DFT results

Compound; Symmetry; System; expt.; Method; Volume [Å³ per atom]
tetragonal Ni; I4/mmm; -; Ni (Fm-3m): volume 10.94 Å³/atom (293 K, diffraction); DFT-PBEsol; 10.5
tetragonal WCaBa₂O₆; I4/m; -3% biaxial strain in the (110) plane; unstrained WCaBa2O6 (I4/m): volume 14.81 Å³/atom (diffraction); PET-OMAD-S (machine-learned potential); 14.0
tetragonal SnMgO₂; P4mm; -; -; PBE+D3(BJ); 17.2
rhombohedral InSc₄Y₂N₇; R3m; +3% biaxial strain in the (11-20) plane; -; DFT-PBE; 13.2